Q: What does PBE0 give for HfZrSn2O8 (Cmm2)?
A: The calculated minimum vertical band gap is 4.854 eV.

Task: estimate the PBE result for rhombohedral In2GaAlO6 (R3).
Answer: volume per atom 11.0 Å³ per atom

Task: estimate the PBE result for rhombohedral LaSc2LuO6 (R32) (fixed LaSc2BiO6 cell).
Answer: mean nearest-neighbour distance 2.156 Å and mean bond length between the Lu site and its 3 nearest neighbours 2.166 Å

Q: What does PET-OMat-S (machine-learned potential) give for zinc-blende AlP (under +1.5% shear between [110] and [001])?
A: The strain-induced change in total energy is 0.984 meV atom⁻¹ and the shearing stress is 0.958 GPa.

Q: What does MACE-MPA-0 (machine-learned potential) give for tetragonal LaIrGe3 (I4mm) (-1% equibiaxial strain in (001))?
A: The volume per atom is 20.1 Å³ per atom.

When Li2SrSnS4 (I-42m) at ambient pressure is measured, the band gap is 3.1 eV (powder, optical absorption edge).
Q: What does optB88-vdW give for tetragonal Li2SrSnS4 (I-42m) (under 2 GPa pressure)?
A: The calculated minimum vertical band gap is 2.378 eV.

Q: What does r2SCAN give for orthorhombic CdZn2O3 (Imm2) (-1.5% equibiaxial strain in (001))?
A: The strain-induced change in total energy is 1.469 meV atom⁻¹ and the average in-plane stress (tensile positive) is -1.223 GPa.

Task: estimate the Tersoff (force field) result for hexagonal SiGe (P-6m2).
Answer: arithmetic mean of the Voigt and Reuss shear moduli 55.39 GPa, Young's modulus E in the Hill approximation 136.8 GPa, elastic modulus C11 165.0 GPa, elastic modulus C12 54.12 GPa, elastic modulus C13 40.73 GPa and elastic modulus C33 174.7 GPa

Q: What does PBE give for Sr2HfSnO6 (Fm-3m)?
A: The electron band mass is 0.34 m0.

Task: estimate the PBE result for AgAsO3 (R3m) (remark: doubtful: it relaxed to a cell whose proportions differ from the given one's by over 8%).
Answer: lowest zone-center optical phonon frequency (negative if imaginary) -155.8 cm⁻¹

Q: What does r2SCAN give for monoclinic HgZn7Te8 (Pm) (+3% equibiaxial strain in (010)) (remark: doubtful)?
A: The strain-induced change in total energy is 14.57 meV atom⁻¹.

Q: What does PBE give for tetragonal Co3Fe (P4/mmm) (remark: not the ground state)?
A: The N(E) within ~0.4 eV of E_F is 1.573 states/eV per atom, the spin polarization near the Fermi level is -22.19 % and the highest spin moment of any atom is 2.650 Bohr magnetons.

Q: What does r2SCAN give for rhombohedral Sc2GaAlO6 (R3) (fixed Sc2InAlO6 cell)?
A: The compression modulus is 126 GPa.

Task: estimate the PBEsol result for monoclinic PtAg2Cu3 (Cm) (under +3% shear between [001] and [010]).
Answer: mean nearest-neighbour distance 2.594 Å, shortest Cu–neighbor distance in the first coordination shell 2.573 Å and maximum first-shell Cu–neighbour separation r_max 2.822 Å

Q: What does PBE+D3(BJ) give for hexagonal BiTeCl (P63mc) (+2% equibiaxial strain in (0001), other strain components zero)?
A: The lowest zone-center optical phonon frequency (negative if imaginary) is 15.89 cm⁻¹.

Task: estimate the PBEsol result for a 2D form of PbHgSe2 (remark: doubtful).
Answer: E_vac − E_VBM 5.74 eV

Task: estimate the AM05 result for TiSF2 (P4/mmm).
Answer: arithmetic mean of the Voigt and Reuss shear moduli 51.31 GPa, Young's modulus E in the Hill approximation 131.0 GPa, elastic modulus C11 236.3 GPa, elastic modulus C12 13.99 GPa and elastic modulus C13 24.57 GPa

Task: estimate the revPBE result for Nb4C3Al (P63/mmc).
Answer: N(E) within ~0.4 eV of E_F 0.284 states/eV per atom

Q: What does PET-MAD-S 1.6 (machine-learned potential) give for monoclinic ScYAl2N4 (Pm)?
A: The volume per atom is 13.3 Å³ per atom.

Task: estimate the PBE result for trigonal MgCd2ZnTe4 (P3m1).
Answer: orientationally averaged effective hole mass (harmonic average) 0.244 m0

Task: estimate the PBEsol result for pyrite-type MgTe2 (Pa-3) (+3% equibiaxial strain in (111), other strain components zero).
Answer: mean nearest-neighbour distance 2.850 Å, shortest Mg–neighbor distance in the first coordination shell 2.981 Å and maximum first-shell Mg–neighbour separation r_max 3.010 Å

Task: estimate the HSE06@PBE result for monoclinic SiGe5N8 (Pm) (+1% equibiaxial strain in (001)).
Answer: calculated energy band gap 3.99 eV

Task: estimate the MACE-MPA-0 (machine-learned potential) result for monoclinic WV3O8 (C2/m).
Answer: volume per atom 11.1 Å³ per atom

Q: What does PBEsol give for rhombohedral GaAlAsSb (R3m) (+3% equibiaxial strain in (0001)) (remark: doubtful: the gap is so narrow that the bands may be inverted)?
A: The orientationally averaged effective hole mass (harmonic average) is 0.096 m0.